Q: What does r²SCAN give for Ge2NiPr [Cmcm] (remark: 4f moments left out)?
A: The magnetic moment is 0.00 Bohr magnetons per atom.
In experiments on Ge2NiPr (Cmcm), the saturation moment per atom is 0.6375 μB (along b, 5 K, SQUID magnetometry at 5 T along the easy b axis).

Task: estimate the LDA result for Ta2Te3 [C2/m].
Answer: G 28 GPa and Young's modulus 69 GPa

Task: estimate the HSE06 result for α-Al4C4Si.
Answer: computed smallest direct gap 2.66 eV
Experiment gives it a smallest direct gap of 3.2 eV (hexagonal wurtzite-type Al4C4Si, phase modulated spectroscopic ellipsometry).

Task: estimate the r2SCAN+rVV10 result for Cu2PdGa [F-43m].
Answer: volume per atom 12.9 A^3/atom

Q: What does the study of a defect (r2SCAN+rVV10, along one configuration coordinate) give for a Cr_Cu center in CdCu2GeSeTe3 [Cm]?
A: The full width at half maximum of the defect emission at 300 K is 0.13 eV.

Task: estimate the r2SCAN+U+rVV10 result for MgMo2O4 [Fd-3m].
Answer: hole effective mass in the lightest direction 2.47 mₑ, m_h* along the heaviest direction 2.47 mₑ, splitting between the spin-up and spin-down valence band maxima 0.00 eV and splitting between the top two valence bands at the VBM 0.22 eV

Task: estimate the r²SCAN result for the (130) surface of Ca2CdP2 [Cmc21].
Answer: surface energy γ 0.77 J m-2

Task: estimate the r2SCAN+rVV10 result for BPd3Yb [Pm-3m].
Answer: volume per atom 15.4 A^3/atom
Measurements on BPd3Yb (Pm-3m) find a volume of 13.66 Å³/atom (diffraction).

Task: estimate the r2SCAN+rVV10 result for Zn2TeSe [P3m1].
Answer: formation energy -0.65 eV/atom

Task: estimate the r²SCAN result for BMg2 [P-3m1].
Answer: volume per atom 15.8 A^3/atom

Q: What does r²SCAN give for a (111)-oriented LaO6Y3 surface [Ia-3]?
A: The VBM depth below vacuum is 5.35 eV.

Q: What does PBEsol give for Sc5SiTe4 [R-3m]?
A: The G is 41 GPa and the Young's modulus is 104 GPa.